DFT results

Within MACE-MPA-0 (machine-learned potential), YGe3 [Cmcm] is found to have a volume of 21 Å³ per atom.

Within PBEsol, Zr₆ZnSb₂ [#189] is found to have a volume of 21 Å³ per atom.

Within r2SCAN, ThPbBr₆ [#163] is found to have a volume of 37 Å³ per atom.

Within CHGNet 0.3.0 (machine-learned potential), Y2NiZnO6 [R-3] is found to have a volume of 11 Å³ per atom.

Within PBEsol, SrAuAs [#187] is found to have a volume of 24 Å³ per atom.

Within GAM, Pt₁₀InGa₅ [#10] is found to have a volume of 16 Å³ per atom.

Sr₂TaNbN₂O₄ [#79] was studied in HSE06, where its volume equals 13 Å³ per atom.

Within MACE-MPA-0 (machine-learned potential), Be₄SeO₇ [#146] is found to have a volume of 9 Å³ per atom.

Mg₄SbAsN [#63] was studied in PBEsol, where its volume equals 18 Å³ per atom.

Within MACE-MPA-0 (machine-learned potential), La₃Al₅SnO₁₄ [#150] is found to have a volume of 13 Å³ per atom.

Within r2SCAN, NbRhAs [#62] is found to have a volume of 15 Å³ per atom.

Within HSE06, Sb₂OS₂ [#36] is found to have a volume of 22 Å³ per atom. As measured, Sb2OS2 (P-1) has a volume of 21.36 Å³/atom (diffraction).

Within PBEsol, Ba₃NF₃ [#11] is found to have a volume of 22 Å³ per atom.

Ca₂Pb₂Te₃S [#139] was studied in PBEsol, where its volume equals 31 Å³ per atom.

Within PBEsol, Nb3AgHg [Fmm2] is found to have a volume of 18 Å³ per atom.

CoPtCu [#99] was studied in SevenNet-0 (machine-learned potential), where its volume equals 13 Å³ per atom.

TiNbAl₂ [#123] was studied in r2SCAN, where its volume equals 16 Å³ per atom.

Within r2SCAN, CaRhPtGa₂ [#129] is found to have a volume of 18 Å³ per atom.

Within r2SCAN, RbSc₅Te₈ [#12] is found to have a volume of 32 Å³ per atom.

Within PET-MAD-S 1.6 (machine-learned potential), Mg₇ScRh₂Ag₆ [#107] is found to have a volume of 17 Å³ per atom.

Within r2SCAN, SrIr₂Si₂ [#69] is found to have a volume of 18 Å³ per atom.

LiAlSe2 [I-42d] was studied in PET-OMat-S (machine-learned potential), where its volume equals 24 Å³ per atom.

Within PET-OMat-S (machine-learned potential), Y₄Ir₃Cu [#123] is found to have a volume of 20 Å³ per atom.

WMn₂Si [#65] was studied in HSE06, where its volume equals 12 Å³ per atom.